Calculated properties

monoclinic KBaLaTeO₆ (P2₁) | r²SCAN | net moment 0.0 μB/atom
rhombohedral CaZr(BO₃)₂ (R3̄) | HSE06 | computed band gap 6.3 eV
Fe(OH)Cl (C2/m) | r2SCAN+rVV10 | density 3.44 g/cm³ | energy above competing phases 16 meV/atom | cohesive energy 4.05 eV/atom
LuNbO4 (I41/amd) | r²SCAN | density 6.55 g/cm³ | cohesive energy 6.98 eV/atom
monoclinic Mn(SeO₃)₂ (P2₁/c) | r²SCAN | energy of formation -1.2 eV/atom
DyWB3 (P21/m) | PBE | density 10.93 g/cm³ | energy above competing phases -39 meV/atom | states at Fermi level 0.24 per eV per atom
orthorhombic KMnCl₃ (Imma) | HSE06 | computed least direct gap 5.63 eV
tetragonal Cu₂AlBS₄ (I4̄2m) | r2SCAN, on the structure from HSE06 | electronic permittivity in r2SCAN 6.69
monoclinic RhI₂Cl (C2/m) | HSE06 | computed band gap 1.8 eV
cubic spinel CoFe₂O₄ | HSE06 | largest atomic moment 4.04 μB | magnetisation 1.09 T; vs experiment: saturation magnetisation 0.5 T (inverse spinel, 298 K)
monoclinic TlSbTeSe (Pm) | r2SCAN+rVV10 | computed band gap 0.3 eV
monoclinic Fr₂CoO₃ (Cm) | r2SCAN+U | volume 24 Å³/atom
cubic Sn₂GeN₄ (Fd3̄m) | r²SCAN | energy of formation 0.1 eV/atom
NaTlIn2Se4 (P-6m2) | r2SCAN+rVV10 | energy of formation -0.8 eV/atom
orthorhombic YPtZn₂ (Pmmn) | the RPA on formation and cohesion (on PBEsol's orbitals) | formation energy by the RPA -0.75 eV per atom
cubic Cs₂Se (Fm3̄m) | r²SCAN | energy of formation -1.3 eV/atom
monoclinic Li₄Cr₃VO₈ (C2/m) | r2SCAN+U | volume 9 Å³/atom
orthorhombic Fe₅Sn₃ (Cmcm) | r²SCAN | computed band gap 0.0 eV
Ti6WSi (Pm-3) | r²SCAN | net moment 0.6 μB/atom
cubic double perovskite Rb₂NaBiF₆ | r2SCAN+rVV10 | volume 18 Å³/atom; vs experiment: volume 18.24 Å³/atom (diffraction)
tetragonal Zr₂AlSi (I4₁md) | r²SCAN | volume 19 Å³/atom
monoclinic Na₃RhF₆ (C2/m) | r²SCAN | net moment 0.0 μB/atom
trigonal LiV₂Cl₆ (P312) | r2SCAN+U+rVV10 | net moment 0.0 μB/atom
RbFe2F6 (Fd-3m) | r2SCAN+rVV10 | volume 15 Å³/atom; vs experiment: RbFe2F6 (Pnma): volume 14.78 Å³/atom (296 K, diffraction)